DFT results

- Be4BO4N (space group Cmc21): hybrid DFT (HSE06) calculated band gap 8.53 eV
- Cs2CuNbS4 (space group Imm2): DFT (r2SCAN) crystallographic density Dx 3.68 g/cm³, decomposition energy (negative if stable) -20 meV atom⁻¹, cohesive energy per atom 4.24 eV per atom
- WOI2 (space group P42/mmc): r²SCAN+rVV10 formation energy per atom -0.78 eV per atom
- AgBiTeSe (space group R3m): hybrid DFT (HSE06) calculated Eg (direct) 1.44 eV
- Zr5Sb4 (space group P63/mcm): DFT (PBEsol) crystallographic density Dx 8.09 g/cm³, decomposition energy (negative if stable) 40 meV atom⁻¹, DOS(EF) 0.69 per eV per atom
- As4TeO13 (space group Imma), start: HSE06: derived from G0W0@HSE06 one-shot GW bandgap correction ΔEg on top of HSE06 1.58 eV
- BiGa2O5 (space group Pnnm): r²SCAN+rVV10 crystallographic density Dx 7.77 g/cm³, decomposition energy (negative if stable) 53 meV atom⁻¹, cohesive energy per atom 4.59 eV per atom
- Co2MnAl(331) (space group Fm-3m): DFT (r2SCAN) surface energy σ 2.56 J/m2
- Y2Mn2Te5 (space group P-4m2): r²SCAN+rVV10 (remark: the magnetic order is undecided) largest atomic magnetic moment 4.41 μB, spontaneous magnetization 0.05 T, FM stabilisation energy against the most favourable competing order -89 meV per magnetic atom
- AlV14N15 (space group R-3m): DFT (r2SCAN) atomic volume 8.5 Å³ per atom
- olivine-type BeAl2O4: a learned potential, at 300 K with vibrations, on a structure that the potential relaxed and DFT didn't MLIP atomic volume at 300 K with phonon contributions 8.14 Å³ per atom; vs measured: volume 8.12 Å³/atom (298 K, diffraction)
- GaSnSe2(11-22) (space group P3m1): r²SCAN+rVV10 (remark: may be polar) surface energy σ 0.52 J/m2
- Co2BeSi (space group Fm-3m): DFT (r2SCAN) bulk modulus B 241 GPa
- SrFeSi2O6 (space group P-1): r²SCAN+U atomic volume 12.6 Å³ per atom
- ordered In1.5Ga0.5O3 (space group Ia-3): DFT (r2SCAN) shear modulus G 72 GPa, modulus of elasticity in tension 190 GPa
- MgTaO3 (space group Pbca): DFT (r2SCAN) magnetization M 0.00 μB/atom
- Cr2Mn3H5 (space group I4/mmm): DFT (r2SCAN) atomic volume 7.1 Å³ per atom
- AuSbS3 (space group P21/m): r²SCAN+rVV10 magnetization M 0.00 μB/atom
- BeInAl2SiN5 (space group P1): hybrid DFT (HSE06) atomic volume 10.3 Å³ per atom
- Mn4Ir2Si (space group Pmmm): DFT (r2SCAN) bulk modulus B 146 GPa
- K2Nb4O11 (space group P-1): DFT (r2SCAN) atomic volume 12.5 Å³ per atom
- CoNi (space group P-3m1): DFT (PBEsol) crystallographic density Dx 9.40 g/cm³, decomposition energy (negative if stable) 22 meV atom⁻¹, DOS(EF) 1.13 per eV per atom
- CrRuO4 (space group I41md): r²SCAN+U largest atomic magnetic moment 2.22 μB, spontaneous magnetization 0.00 T, unsigned degree of spin polarisation at EF 100 %
- Cu2Ge2MoTe5 (space group P-1): r²SCAN+rVV10 formation energy per atom -0.11 eV per atom
- SiP2O7 (space group C2): DFT (r2SCAN) bulk modulus B 172 GPa
- Y2RuO6 (space group P-3m1): DFT (r2SCAN) formation energy per atom -2.46 eV per atom
- Ca7Ni13 (space group P-6m2): DFT (r2SCAN) (remark: the magnetic order is undecided) magnetization M 0.09 μB/atom
- Fe4Pt3Ga (space group I4/mmm): DFT (r2SCAN) bulk modulus B 202 GPa
- Rb8Ba6Lu6SnTe7O42 (space group R-3): DFT (r2SCAN) crystallographic density Dx 7.09 g/cm³, cohesive energy per atom 4.98 eV per atom
- PtIrBr7 (space group C2/c): r²SCAN+rVV10 calculated Eg (direct) 0.92 eV
- WO3(100) (space group P-421c): r²SCAN+rVV10 surface energy σ 0.84 J/m2
- PbOs2O6 (space group P-31m): hybrid DFT (HSE06) atomic volume 14.1 Å³ per atom